Simulation summary

CHGNet 0.3.0 (machine-learned potential) predicts that Mn(001) surface [P4132, #213] (d_slab = 4.4 Å) has a specific surface energy of 2.47 J/m2.
GGA-PBEsol gives the neutral Hf vacancy (V_Hf) in a sheet of HfS2 (36-atom simulation cell, S-rich chemical potentials) (remark: doubtful) a formation energy of 4.66 eV.
GW (G₀W₀@PBE) predicts that ordered Sn0.375Si0.625 [Pm, #6] has a theoretical band gap of 0.60 eV.
PBE+D3(BJ) predicts that a free-standing 2D crystal of TiSnS2Se2 [Cm, #8] (number of layers: 1) has a formation energy per atom of -0.69 eV per atom.
rev-vdW-DF2 gives the neutral Te vacancy (V_Te) (next to 6 Ge) in Ge2SbGaTe5 [P3m1, #156] (36-atom simulation cell) an average outward movement of the atoms coordinating the defect site of 0.022 Å and a maximum host-atom displacement of 0.197 Å.
PW91 predicts that the (010) surface of TiSiN2O [Cc] (11.6 Å film) has an ionization potential (IP) of 5.04 eV.
r2SCAN meta-GGA predicts that neutral interstitial Mg (Mg_i) in ordered Mg0.4Cd0.6Te [Cm, #8] (30-atom cell, chemical potentials of the pure elements) has a formation energy of 1.57 eV.
DFT-LDA predicts that GeCSi10 [Cm, #8] has a mixing energy relative to GeSi5 and CSi5 in the C2/m structure of -3.005 meV atom⁻¹.
GGA-PBEsol gives Ge incorporated on the Si sublattice (Ge_Si) in NbSiAs [P4/nmm, #129] (site fraction 1/8) (remark: doubtful: it includes the strain energy of another functional's geometry) a substitution energy of 0.61 eV.
GGA-PBE gives Zr incorporated on the Sc sublattice (Zr_Sc) (site 1 of 2) in ordered Sc0.8In0.2N [R-3m, #166] (Zr doping level: 6.25%) a lattice parameter a of 3.231 Å, a lattice constant c of 39.36 Å, a ⟨d⟩ from the doped site to its 6 NNs of 2.242 Å and a volumetric strain based on volume per atom of 0.234 %.
GGA-PBEsol predicts that Zr incorporated on the Hf sublattice (Zr_Hf) in ordered Hf0.5Ti0.5O2 [I-4m2, #119] (site fraction 1/5) has a lattice parameter a of 3.880 Å, a lattice constant c of 10.05 Å, a ⟨d⟩ from the doped site to its 6 NNs of 2.072 Å and a volumetric strain based on volume per atom of 0.342 %.
GGA-PBEsol predicts that Hf2CN(11-20) surface [R-3m, #166] (d_slab = 8.0 Å) has a vacuum work function of 3.32 eV.
r2SCAN meta-GGA gives a neutral Se vacancy (next to 3 Ta) in TaTiSe4 [P-6m2] (24-atom cell) a D(E) averaged from about 0.4 eV below to about 0.4 eV above EF of 0.395 states/eV per atom.
AM05 predicts that rock salt CdSe(001) surface (d_slab = 8.5 Å) has a vacuum work function of 4.88 eV.
PET-OMAD-S (machine-learned potential) gives Hf substituting for Nb (14-fold site) in TiNb2Mo4 [Cm] (1 in 8) a substitution energy of 0.31 eV.
LAK gives the (010) surface of InGaAl2Sb4 [Cm] (8.8 Å film) an electron affinity of 3.88 eV.
HSE06@PBE gives ordered Ge0.5Si0.5O2(100) surface [Pmn21, #31] (d_slab = 5.6 Å) a theoretical minimum direct band gap of 4.676 eV.
PET-OMat-S (machine-learned potential) gives the (110) surface of MoFeCuMg [P4mm] (5.6 Å film) a specific surface energy of 1.62 J/m2.
r2SCAN+rVV10 gives ScTaN2O [Cmmm] (remark: doubtful: it includes the strain energy of another functional's geometry) a formation energy per atom of -2.15 eV per atom.
r2SCAN meta-GGA gives rock salt BaO [Fm-3m, #225] an electron band mass of 0.48 m₀. As measured, BaO (phase not stated) has an electron mass of 0.59 m_e (600 K, Hall mobility).
PET-MAD-S 1.6+D3(BJ) (machine-learned potential) gives B1 NaH a V/N of 13.1 Å^3/atom. Experimentally, it has a volume of 14.53 Å³/atom (diffraction).
DFT-LDA gives a free-standing 2D crystal of AlCl3 [C2/m, #12] (2 ML) an ionization potential (IP) of 7.60 eV.
GGA-PBEsol predicts that Ti2InN [P63/mmc, #194] has a lattice parameter a of 3.053 Å and a lattice constant c of 13.88 Å. When it is measured, a = 3.077, c = 14.021 Å (powder, X-ray diffraction).
PET-OMat-S (machine-learned potential) gives wurtzite InN a V/N of 16.1 Å^3/atom. Experimentally, InN (P63mc) has a volume of 15.39 Å³/atom (diffraction).